DFT results

Q: What does GGA-PBE give for ZrHfGe2O8 (I-4) (under biaxial strain of +2% in the (001) plane)?
A: The cell length a is 4.997 Å, the lattice parameter c is 10.47 Å, the volumetric mass density is 6.896 g/cm³, the avg. NN distance rNN is 1.873 Å, the shortest Zr–neighbor distance in the first coordination shell is 2.190 Å and the maximum first-shell bond length around zirconium is 2.280 Å.

Q: What does GGA-PBE give for monoclinic HfO2 (P21/c) (under biaxial strain of -3% in the (010) plane)?
A: The cell length a is 5.006 Å, the unit cell dimension b is 5.330 Å, the lattice parameter c is 5.192 Å, the volumetric mass density is 10.24 g/cm³, the avg. NN distance rNN is 2.072 Å and the shortest O–neighbor distance in the first coordination shell is 2.039 Å.
When HfO2 (P21/c) is measured, a = 5.116, b = 5.172, c = 5.295 Å (on the paper's own axes). When unstrained HfO2 (monoclinic, P21/c) is measured, the density is 10050 kg/m³.